Calculated properties

Compound & Symmetry & experimental value & Theory & Result \\
\hline
NaMgAs & P4/nmm & - & DFT-PBEsol & elastic stiffness c33 66.22 GPa; elastic stiffness c44 16.00 GPa; Hill-averaged Poisson ratio 0.250; vL (polycrystal) 4.627 km s⁻¹; speed of sound (shear waves, polycrystal) 2.670 km s⁻¹; Debye temperature (elastic) 311.4 K \\
Ni & I4/mmm & Ni (Fm-3m): ordered moment = 0.62 μB (for Ni, neutron scattering) & DFT-PBE & highest Γ-point phonon frequency of the simulation cell 287.5 cm⁻¹; largest on-site spin moment 0.132 μ_B \\